First-principles data

hybrid DFT (HSE06) predicts that Zn14AuHf13O42 (space group P1) (remark: the magnetic order is undecided) has a largest local moment of 0.37 μ_B and a μ_0M_s of 0.01 T. DFT (r2SCAN) gives Ni2Po (space group P-3m1) a largest local moment of 0.72 μ_B, a μ_0M_s of 0.01 T, a magnitude of the spin polarization at the Fermi level of 11 % and a FM stabilisation energy against the most favourable competing order of -7.6 meV per magnetic atom. DFT (r2SCAN) gives MnBe2P2 (space group P42/nmc) a largest local moment of 3.97 μ_B, a μ_0M_s of 0.00 T and a FM stabilisation energy against the most favourable competing order of -204 meV per magnetic atom. r2SCAN+rVV10 predicts that In31MoSe40S8 (space group P1) has a largest local moment of 1.88 μ_B, a μ_0M_s of 0.00 T and a FM stabilisation energy against the most favourable competing order of -2 meV per magnetic atom. r2SCAN+U gives FeIrTa2O8 (space group Imm2) a largest local moment of 3.95 μ_B, a μ_0M_s of 0.00 T and a FM stabilisation energy against the most favourable competing order of -12.1 meV per magnetic atom. DFT (r2SCAN) predicts that SnV2CS2 (space group P-3m1) (remark: the magnetic order is undecided) has a largest local moment of 0.06 μ_B, a μ_0M_s of 0.02 T, a magnitude of the spin polarization at the Fermi level of 7 % and a FM stabilisation energy against the most favourable competing order of -1 meV per magnetic atom. HSE06+D3 gives Cu2ClF3 (space group Cmc21) a largest local moment of 0.77 μ_B, a μ_0M_s of 0.00 T and a FM stabilisation energy against the most favourable competing order of -8 meV per magnetic atom. r2SCAN+rVV10 gives GdSc30NbTe16S32 (space group P1) (remark: the magnetic order is undecided) a largest local moment of 6.93 μ_B, a μ_0M_s of 0.03 T and a FM stabilisation energy against the most favourable competing order of -6 meV per magnetic atom. DFT (r2SCAN) predicts that Cr2CoB2 (space group Immm) has a largest local moment of 1.34 μ_B, a μ_0M_s of 0.00 T, a magnitude of the spin polarization at the Fermi level of 0.00 % and a FM stabilisation energy against the most favourable competing order of -44 meV per magnetic atom. DFT (r2SCAN) predicts that Ti6Fe5In2 (space group I4/mmm) (remark: the magnetic order is undecided) has a largest local moment of 2.60 μ_B, a μ_0M_s of 0.23 T, a magnitude of the spin polarization at the Fermi level of 18 % and a FM stabilisation energy against the most favourable competing order of 1 meV per magnetic atom. DFT (r2SCAN) gives wurtzite NiO a largest local moment of 1.49 μ_B, a μ_0M_s of 0.00 T and a FM stabilisation energy against the most favourable competing order of -65 meV per magnetic atom. In the lab, NiO (rock salt, Fm-3m) shows an ordered moment of 2 μB (for Ni). r2SCAN+U predicts that Mo2O3 (space group Pbca) has a largest local moment of 1.71 μ_B and a μ_0M_s of 0.00 T. DFT (r2SCAN) predicts that Li2Co12Ni7 (space group P-6) has a largest local moment of 1.94 μ_B, a μ_0M_s of 1.35 T, a magnitude of the spin polarization at the Fermi level of 69 % and a FM stabilisation energy against the most favourable competing order of 51 meV per magnetic atom. r2SCAN+U predicts that MgV3O7 (space group Pnma) (remark: the magnetic order is undecided) has a largest local moment of 0.72 μ_B, a μ_0M_s of 0.00 T and a FM stabilisation energy against the most favourable competing order of 0.0 meV per magnetic atom. DFT (r2SCAN) predicts that Zr10NiSnSb4 (space group I422) (remark: the magnetic order is undecided) has a largest local moment of 0.23 μ_B, a μ_0M_s of 0.00 T, a magnitude of the spin polarization at the Fermi level of 0.00 % and a FM stabilisation energy against the most favourable competing order of -1 meV per magnetic atom. DFT (r2SCAN) gives CmHf6TaO16 (space group P1) (remark: the magnetic order is undecided) a largest local moment of 6.30 μ_B, a μ_0M_s of 0.28 T and a FM stabilisation energy against the most favourable competing order of -1 meV per magnetic atom. r2SCAN+rVV10 predicts that CuAlF6 (space group R-3) has a largest local moment of 1.26 μ_B, a μ_0M_s of 0.28 T and a FM stabilisation energy against the most favourable competing order of 3 meV per magnetic atom. DFT (r2SCAN) predicts that Cu2IrO3 (space group C2/m) has a largest local moment of 0.74 μ_B, a μ_0M_s of 0.16 T, a magnitude of the spin polarization at the Fermi level of 87 % and a FM stabilisation energy against the most favourable competing order of 16 meV per magnetic atom. DFT (r2SCAN) predicts that Ag2BiO4 (space group P2/m) has a largest local moment of 0.26 μ_B, a μ_0M_s of 0.00 T, a magnitude of the spin polarization at the Fermi level of 0.00 % and a FM stabilisation energy against the most favourable competing order of -11 meV per magnetic atom. DFT (r2SCAN) predicts that K2NiO2 (space group I4/mmm) has a largest local moment of 1.29 μ_B, a μ_0M_s of 0.00 T and a FM stabilisation energy against the most favourable competing order of -8 meV per magnetic atom. r2SCAN+U gives W7SbO24 (space group P-1) a largest local moment of 0.65 μ_B, a μ_0M_s of 0.00 T and a magnitude of the spin polarization at the Fermi level of 0.00 %. DFT (r2SCAN) predicts that Gd2C (space group P-3m1) has a largest local moment of 7.13 μ_B, a μ_0M_s of 2.64 T, a magnitude of the spin polarization at the Fermi level of 85 % and a FM stabilisation energy against the most favourable competing order of 36 meV per magnetic atom. In experiments on Gd2C (anti-CdCl2-type layered rhombohedral, R-3m), the saturation moment per atom is 5.2 μB (single crystal, 2 K, vibrating sample magnetometry). DFT (r2SCAN) gives MnFe6Co4Al (space group P4/nmm) a largest local moment of 3.02 μ_B, a μ_0M_s of 2.07 T, a magnitude of the spin polarization at the Fermi level of 8 % and a FM stabilisation energy against the most favourable competing order of 42 meV per magnetic atom. DFT (r2SCAN) predicts that KHf2TiN4 (space group Pm) (remark: the magnetic order is undecided) has a largest local moment of 0.29 μ_B, a μ_0M_s of 0.00 T, a magnitude of the spin polarization at the Fermi level of 0.00 % and a FM stabilisation energy against the most favourable competing order of -4 meV per magnetic atom.